Compound; Symmetry; Case; Functional; Result; lab value
Hf3CN2; No. 10; (100) biaxial strain, ε = +3%; r2SCAN; "average DOS within approximately ±0.4 eV of the Fermi level 0.259 states/eV per atom; average in-plane stress (tensile positive) 15.88 GPa"; -
MgCuNF; P3m1; -; PBE; "average DOS within approximately ±0.2 eV of the Fermi level 1.197 states/eV per atom; Fermi velocity averaged over the Fermi surface 1.184 10⁵ m/s"; -
PdPtCo2Si2; No. 115; +4.5% uniaxial deformation along [001], cell otherwise fixed; revPBE; average DOS within approximately ±0.2 eV of the Fermi level 0.560 states/eV per atom; -
K2SeBr6; No. 225; -; PBEsol; volume per atom 30.8 Å³/atom; volume = 30.91 Å³/atom (diffraction)